We ran hybrid DFT (HSE06) on Hg2CuBSe4 (space group I-42m) and found that its calculated band gap is 0.85 eV. We ran hybrid DFT (HSE06) on Zn2CdMg2Se5 (space group Imm2) and found that its calculated band gap is 2.63 eV. When Sn4LiSe5 (space group I4/m) is calculated with r2SCAN+rVV10, the calculated band gap is 0.00 eV. When beta-K2SO4-type Ba2SiO4 is calculated with r2SCAN0, the calculated band gap is 7.55 eV. When Na2SO3 (space group P-3) is calculated with hybrid DFT (HSE06), the calculated band gap is 6.44 eV. We ran hybrid DFT (HSE06) on UMg2SrN4 (space group I-42m) and found that its calculated band gap is 1.58 eV. When SnZnAg2SeS3 (space group Cm) is calculated with hybrid DFT (HSE06), the calculated band gap is 1.12 eV. When BiMnS2Cl (space group Pnma) is calculated with hybrid DFT (HSE06), the calculated band gap is 2.72 eV. We ran hybrid DFT (HSE06) on AlInCu2Se2S2 (space group P1) and found that its calculated band gap is 1.77 eV. When NbCrGe (space group P-62m) is calculated with r2SCAN+rVV10, the calculated band gap is 0.00 eV. When Ga2Te2Se (space group Cc) is calculated with hybrid DFT (HSE06), the calculated band gap is 1.94 eV. As measured, Ga2Te2Se (defect zincblende with ordered vacancy planes, F-43m) has a band gap of 1.22 eV (optical transmission and reflectance). We ran hybrid DFT (HSE06) on tetragonal BaO2 and found that its calculated band gap is 3.84 eV. When GaGd3S6 (space group Cmc21) is calculated with hybrid DFT (HSE06), the calculated band gap is 3.04 eV. When W2DyLiO8 (space group P2/c) is calculated with hybrid DFT (HSE06) (remark: 4f levels left out), the calculated band gap is 5.20 eV. When CsBeF3 (space group Pnma) is calculated with HSE06+D3, the calculated band gap is 9.01 eV. We ran hybrid DFT (HSE06) on rhombohedral CeBaO3 and found that its calculated band gap is 4.15 eV. In experiments on CeBaO3 (perovskite, Pnma), the band gap is 3.2 eV. When PbSr2O4 (space group Pbam) is calculated with an optimally tuned hybrid with spin-orbit coupling, the calculated band gap is 3.11 eV. Experimentally, it has an optical gap of 1.75 eV (roughly, at room temperature, by diffuse reflectance, on a powder). We ran DFT (r2SCAN) on Bi2PdO4 (space group P4/ncc) and found that its calculated band gap is 0.26 eV. When Y5Ni2Sb (space group I4/mcm) is calculated with DFT (r2SCAN), the calculated band gap is 0.00 eV. We ran DFT (r2SCAN) on monoclinic InVO4 (space group C2/m) and found that its calculated band gap is 3.35 eV. When WLi4O5 (space group I4) is calculated with DFT (r2SCAN), the calculated band gap is 3.73 eV. As measured, WLi4O5 (P-1) has an optical gap of 4.12 eV (powder, absorption onset in UV-Vis diffuse reflectance). We ran DFT (r2SCAN) on IrNa4O4 (space group I4/m) and found that its calculated band gap is 1.06 eV. When Ti3La4O12 (space group R-3) is calculated with G0W0 with spin-orbit coupling, the calculated band gap is 4.96 eV. In experiments on it, the band gap is 3.95 eV (powder, diffuse reflectance onset). When CoMgF6 (space group R-3) is calculated with hybrid DFT (HSE06), the calculated band gap is 3.06 eV.